When Ag2 Cl8 Hg2 Pd1 [C2/m, No. 12] is calculated with HSE06 (remark: doubtful: it includes the strain energy of another functional's geometry), the ΔE$_{f}$ is -0.65 eV per atom.
We ran LDA on ordered W$_{0.5}$Mo$_{0.5}$Se$_{0.25}$Te$_{1.75}$ [P3m1, No. 156] (+2% [1$\bar{1}$00] uniaxial strain) (remark: doubtful: the gap is so narrow that the bands may be inverted) and found that its harmonic mean of the directional hole effective masses is 1.339 m_e.
When Al1 Ga1 S1 Se2 [P1, No. 1] is calculated with PBEsol0 (remark: doubtful: it includes the strain energy of another functional's geometry), the energy relative to the ordered Pmm2 structure is 0.831 meV atom⁻¹.
When Ca1 O4 Ti2 [Cmcm, No. 63] is calculated with r2SCAN, the largest O–ligand distance in the first coordination shell is 2.377 Å.
When Fe4IrMnSi2 [P-4m2] is calculated with r2SCAN (remark: doubtful), the ΔE$_{f}$ is -0.28 eV per atom.
When Ni (Fm-3m) is measured, the ordered moment is 0.6 μB (for Ni, reduced to saturation at 0 K). We ran LAK on hcp Ni [P63/mmc] and found that its electronic density of states near the Fermi level (within about 0.2 eV) is 0.995 states/eV per atom, its mean Fermi velocity ⟨v$_{F}$⟩ is 3.817 10⁵ m/s, its near-E$_{F}$ spin polarization is -74.76 % and its largest local magnetic moment (spin contribution) is 0.778 μB.
We ran PBEsol on ZrVSi2O7 [C2] (spins alternating (110) planes) and found that its magnetic moment is 0.00 μB per atom.
When Ag1 As2 Cs5 [R$\bar{3}$m, No. 166] is calculated with r2SCAN, the bulk modulus B$_{0}$ is 16 GPa.
When Tl2NbO3F [I4mm] (-1.5% uniaxial strain along [100]) is calculated with LAK, the harmonic mean of the directional hole effective masses is 1.718 m_e, the strain energy is 1.818 meV atom⁻¹ and the uniaxial stress (+ tensile, − compressive) is -2.063 GPa.
When Nb1 O8 Rb3 [I$\bar{4}$2m, No. 121] is calculated with PBEsol, the second-order elastic constant C$_{33}$ is 42.17 GPa, the second-order elastic constant C$_{44}$ is 10.15 GPa, the Hill-averaged Poisson ratio is 0.304, the polycrystalline longitudinal sound velocity is 3.558 km s⁻¹, the speed of sound (shear waves, polycrystal) is 1.888 km s⁻¹ and the θ$_{D}$ from elastic constants is 246.7 K.
We ran HSE06 on Ir1 Ti1 [P4/mmm, No. 123] (under uniaxial strain of -2.4% in the [001] direction, other dimensions fixed) (remark: doubtful) and found that its strain energy is 10.06 meV atom⁻¹.
When Ag1 Al1 Hg2 S2 Se2 [P1, No. 1] is calculated with PBEsol (remark: doubtful: the gap is so narrow that the bands may be inverted), the conduction-band effective mass is 0.05 m_e.